PbH2 (space group Fm-3m) by r2SCAN meta-GGA → mean atomic volume 14.7 Å³ per atom
TaNbC2 (space group Cm) by DFT (PBE) → mean atomic volume 11.6 Å³ per atom
Ba2AgO6I (space group Fm-3m), at 6 GPa by PBE+D3(BJ) → mean atomic volume 14.7 Å³ per atom
CdSnO2 (space group I4mm) by DFT (PBE) → mean atomic volume 18.6 Å³ per atom
TaC (space group P63/mmc) by PET-OMAD-S (machine-learned potential) → mean atomic volume 12.9 Å³ per atom; vs experimental value: TaC (Fm-3m): volume = 11.04 Å³/atom (diffraction)
CdHgSSe (space group P3m1), +1.6% uniaxial strain along [0001] by r2SCAN meta-GGA → mean atomic volume 27.7 Å³ per atom
Ba2ZrPbO6 (space group P4/mmm), +0.5% biaxial strain in the (110) plane by PET-OMat-S (machine-learned potential) → mean atomic volume 15.9 Å³ per atom
PbSi3 (space group R3m) by SCAN → mean atomic volume 24.1 Å³ per atom
CdHgTe2 (space group P3m1) by r²SCAN+D3(BJ) → mean atomic volume 34.7 Å³ per atom
Mo2RuCuAl8 (space group Pmm2), +1% biaxial strain in the (001) plane by r2SCAN meta-GGA → mean atomic volume 18.0 Å³ per atom
TlGaSSe (space group P-6m2), -2% uniaxial strain along [1-100] by PBE+D3(BJ) → mean atomic volume 25.7 Å³ per atom
La4BiSb3 (space group Pm-3m) by SevenNet-0 (machine-learned potential) → mean atomic volume 35.5 Å³ per atom